First-principles data

formula	symmetry	system	functional	remark	result	experiment
scrutinyite-type tin dioxide	-	-	HSE06@PBE	-	theoretical minimum direct band gap 2.999 eV	SnO2 (Pbcn): band gap = 3.74 eV (film, optical transmission)
wurtzite CdS	P63mc	at 4 GPa	Stillinger-Weber (force field)	-	volume per atom 23.4 A^3/atom	CdS (P63mc) at ambient pressure: volume = 25.12 Å³/atom (diffraction)
CSi3O8	C2/m	-	r2SCAN	-	hole effective mass (harmonic mean over directions) 1.579 mₑ	-
ordered Cd0.5Zn0.5Te	No. 156	-	PBEsol	-	volume per atom 31.0 A^3/atom	-
PbMg2SeTe2	No. 44	+2% [010] uniaxial strain	BLYP+D3	-	total energy per atom referenced to zero strain 0.473 meV atom⁻¹; uniaxial stress (tension positive) 0.190 GPa	-
InNbS4	I-4	-	PBEsol	-	volume per atom 26.1 A^3/atom	-
TaSTe	No. 187	-	SevenNet-l3i5 (machine-learned potential)	doubtful: it includes the strain energy of another functional's geometry	heat of formation -0.61 eV/atom	-
TiTa2NbC4	R3m	+2% biaxial strain in the (0001) plane	PBEsol	-	strain perpendicular to the (0001) plane -1.319 %	-
SiP2O7 (silicon pyrophosphate)	No. 176	initial structure: P63/m	PBE+D3(BJ)	-	heat of formation -2.13 eV/atom	-
ZnSnN2 (zinc tin nitride)	No. 160	-	MACE-MPA-0 (machine-learned potential)	-	lowest optical-branch frequency at the BZ center (negative for an imaginary mode) 82.92 cm⁻¹	-
PtPdNi2Si4	No. 6	-	PBE	-	D(E) averaged from about 0.2 eV below to about 0.2 eV above EF 0.242 states/eV per atom	-
CaTa2O6 (calcium metatantalate)	No. 136	-	r2SCAN	-	conduction-band effective mass 2.12 mₑ	-
CSi5	No. 36	-	PBE	-	D(E) averaged from about 0.4 eV below to about 0.4 eV above EF 0.077 states/eV per atom	-
Li2LuInO4	No. 119	-	r2SCAN	-	heat of formation -2.55 eV/atom	-
B6P (boron subphosphide)	No. 166	-	r2SCAN	without LO-TO splitting	highest Γ-point phonon frequency 1064 cm⁻¹	-
La2TiScO6	R-3	-	PBEsol	-	volume per atom 12.6 A^3/atom	-
Si11C	No. 6	+0.5% isotropic strain within the (001) plane	LDA	-	D(E) averaged from about 0.4 eV below to about 0.4 eV above EF 0.062 states/eV per atom	-
TiNb3Co8	No. 115	-	r2SCAN	-	D(E) averaged from about 0.4 eV below to about 0.4 eV above EF 1.367 states/eV per atom	-
ordered Sn0.25Ge0.75	No. 115	+2% strain along the [110] axis, no transverse cell relaxation	PBEsol	-	average nearest-neighbour interatomic distance 2.542 Å; minimum first-shell coordination distance d_min of Sn 2.631 Å; longest Sn–X distance (X = first-shell neighbor) 2.631 Å	-
cubic potassium bismuthide	No. 225	+2% [110] uniaxial strain	PBEsol	without LO-TO splitting	highest Γ-point phonon frequency 114 cm⁻¹	-
FePtPd6	No. 63	-	PBE	-	D(E) averaged from about 0.4 eV below to about 0.4 eV above EF 1.189 states/eV per atom; electron spin polarization in an energy window around EF -28.69 %; maximum spin magnetic moment on a single atom 3.389 μB	-
TiGe	No. 216	-	PBEsol	without LO-TO splitting	highest Γ-point phonon frequency 253 cm⁻¹	-
LaY5O9	No. 8	+0.8% isotropic strain within the (001) plane	PBE	-	longest La–X distance (X = first-shell neighbor) 2.838 Å; strain perpendicular to the (001) plane -0.494 %	-
ThSbTe	P4/nmm	-	r2SCAN	-	D(E) averaged from about 0.2 eV below to about 0.2 eV above EF 0.441 states/eV per atom; Voigt–Reuss–Hill shear modulus 35.84 GPa; E_Hill 92.38 GPa; C11 107.8 GPa; C12 63.33 GPa; C13 48.02 GPa	-
Fe3Mn5Pt8	No. 38	-	PBEsol	not the ground state	D(E) averaged from about 0.4 eV below to about 0.4 eV above EF 0.885 states/eV per atom; electron spin polarization in an energy window around EF -10.66 %; maximum spin magnetic moment on a single atom 3.607 μB	-
MoVS4	No. 187	+1% isotropic strain within the (0001) plane	rev-vdW-DF2	-	volume per atom 17.7 A^3/atom	-
4H-SiC	P63mc	started as P63mc (form 1)	PBE+D3(BJ)	-	volume per atom 10.3 A^3/atom	SiC (R3m): volume = 10.35 Å³/atom (diffraction)
CdBeSSe	Pmm2	-	r2SCAN	-	conduction-band effective mass 0.21 mₑ	-
CrBr3 (chromium tribromide)	-	two-dimensional structure, +1% equibiaxial in-plane strain	optB86b-vdW	-	net spin moment 0.75 Bohr magnetons per atom	-
CoNi2Cu2	No. 160	-	SevenNet-l3i5 (machine-learned potential)	-	lowest optical-branch frequency at the BZ center (negative for an imaginary mode) 70.17 cm⁻¹	-
Cs2LiBiCl6	No. 123	-	HSE06@PBE	-	theoretical band gap 2.20 eV	-
ordered Hf0.5Ti0.5NbC2	No. 12	+1.2% isotropic strain within the (001) plane	PBEsol	-	longest Hf–X distance (X = first-shell neighbor) 2.276 Å; strain perpendicular to the (001) plane -0.586 %	-